First-principles data

In the lab, YbAlB4 (Pbam) shows a volume of 9.93 Å³/atom (298 K, diffraction). When YbAlB4 (space group Pbam) is calculated with r2SCAN meta-GGA, the average volume per atom is 10 Å³/atom.

When Pd2Ag3 (space group R-3m) is calculated with r2SCAN meta-GGA, the average volume per atom is 16 Å³/atom.

When Cu₃₂F (space group #215) (without spin polarization) is calculated with r2SCAN meta-GGA, the average volume per atom is 12 Å³/atom.

We ran r2SCAN0 on YHf₇O₁₆ (space group #225) and found that its average volume per atom is 11 Å³/atom.